DFT results

At the rev-vdW-DF2 level, TiTaTe<sub>4</sub> (space group #164) (uniaxial strain ε = -4.5% along [11-20]) shows a density of states N(E) averaged over approximately E<sub>F</sub> ± 0.2 eV of 0.644 states/eV per atom, an energy relative to the unstrained structure of 14.53 meV/atom and a uniaxial stress (tension positive) of -3.839 GPa.

At the PBEsol level, AuBe5-type HfNi<sub>5</sub> ([110]–[001] shear strain: +1.5%) shows an energy relative to the unstrained structure of 0.904 meV/atom and a σ<sub>shear</sub> of 1.638 GPa.

According to PBE, CsPbCl<sub>3</sub> (space group #140) has a volume of 36.7 Å³ per atom. In experiments on CsPbCl3 (Pm-3m), the volume is 35.22 Å³/atom (diffraction).

At the r2SCAN level, SbGaS<sub>2</sub>Te (space group #44) shows a largest Sb–ligand distance in the first coordination shell of 2.849 Å.